First-principles data

At the r2SCAN level, CuCr$_{2}$S$_{2}$Te$_{2}$ (space group #8) ((100) in-plane biaxial strain of -2.25%) shows a net magnetic moment μ of 0.76 μ_B/atom.

Experimentally, Ge2N2O (Cmc21) has a volume of 13.68 Å³/atom (diffraction). According to PBEsol, Ge$_{2}$N$_{2}$O (space group #36) has a volume of 13.7 Å^3/atom.

At the PBE level, a 2D form of MoReSe$_{4}$ shows a mean nearest-neighbour (NN) spacing of 2.523 Å, a vertical height h between the lowest and highest atoms of 3.581 Å, an a-axis length of 3.243 Å, a lattice constant b of 5.781 Å and a mean bond length between the Se site and its 3 nearest neighbours of 2.547 Å.

At the PBEsol level, Mg$_{6}$N$_{2}$PSb (space group #123) shows a calculated smallest valence-to-conduction band gap at the same k-point of 1.231 eV.

At the PW91 level, TiNiGe half-Heusler shows a volume of 15.2 Å^3/atom.

At the PBE level, face-centered cubic Cu ((110) in-plane biaxial strain of +3%) (remark: doubtful) shows a relative change in the (110) interplanar spacing of -2.080 %.

At the PBEsol level, NiRhAsBi (space group #156) shows an average DOS within approximately ±0.2 eV of the Fermi level of 0.651 states/eV per atom and an avg. Fermi velocity v$_{F}$ of 5.092 10⁵ m/s.

According to PBE+D3(BJ), MoTaS$_{2}$Se$_{2}$ (space group #187) has an a-axis length of 3.289 Å, a unit-cell parameter c of 12.31 Å, a mass per unit volume of 7.183 g cm⁻³, a mean nearest-neighbour (NN) spacing of 2.497 Å, a smallest first-neighbour distance of molybdenum of 2.529 Å and a maximum first-shell Mo–neighbour separation r$_{max}$ of 2.529 Å.

At the PBEsol level, Mg$_{2}$CdHg$_{3}$O$_{6}$ (space group #146) shows a volume of 15.1 Å^3/atom.

In experiments on unstrained ZnSe (zincblende, F-43m), the hole mass is 0.6 m_e (300 K). According to LDA, wurtzite ZnSe (space group P63mc) (+0.75% biaxial strain in the (0001) plane) has an orientationally averaged effective hole mass (harmonic average) of 0.240 m0.

At the r2SCAN level, GeSi$_{7}$ (space group #12) ((010) in-plane biaxial strain of +0.75%) shows a calculated smallest valence-to-conduction band gap at the same k-point of 0.806 eV.

According to HSE03, LaCrTeO$_{6}$ (space group #163) has a largest single-site spin moment (m$_{max}$) of 2.847 μ_B.

At the SevenNet-0 (machine-learned potential) level, CuMnTe$_{2}$ (space group #166) shows a wavenumber of the lowest-lying optical phonon at the Brillouin zone centre (negative if imaginary) of 66.68 1/cm.

Experimentally, unstrained Fe (Im-3m) has a band gap of 0 eV (a metal, no gap). According to r2SCAN, bcc Fe (space group Im-3m) (-3.6% uniaxial strain along [001]) has a calculated bandgap energy of 0.00 eV.

At the TASK level, ZrPtS2Se2 (space group C2/m) shows a calculated smallest valence-to-conduction band gap at the same k-point of 0.782 eV.

According to PBE, Zr$_{3}$AlN (space group #63) ((001) in-plane biaxial strain of -1.5%) has a volume of 17.2 Å^3/atom.

At the PBEsol level, C2TlV (space group R3m, no. 160) shows a ΔE$_{f}$ of 0.99 eV/atom.

According to PBE, SnGe$_{2}$SeTe$_{2}$ (space group #8) has a volume of 28.2 Å^3/atom.

At the PBEsol+D3(BJ) level, InGa2P3 (space group P3m1) (+0.5% biaxial strain in the (0001) plane) shows a CBM effective mass of 0.09 m0.

At the PBE level, Ba$_{2}$ZrSnO$_{6}$ (space group #123) (pressure: 12 GPa) shows a volume change of -6.869 %.

According to PBE+D3(BJ), SbB$_{5}$N$_{6}$ (space group #187) has an average DOS within approximately ±0.4 eV of the Fermi level of 0.157 states/eV per atom.

At the PET-OMat-S (machine-learned potential) level, Cd$_{3}$Se$_{2}$Te (space group #164) shows a ΔE$_{f}$ of -0.40 eV/atom.

According to PET-OMat-S (machine-learned potential), Pb4SSeTe2 (space group C2/m) has a volume of 31.9 Å^3/atom.

At the PBE level, TiTaRu2 (space group Fm-3m) shows a wavenumber of the lowest-lying optical phonon at the Brillouin zone centre (negative if imaginary) of 160.1 1/cm.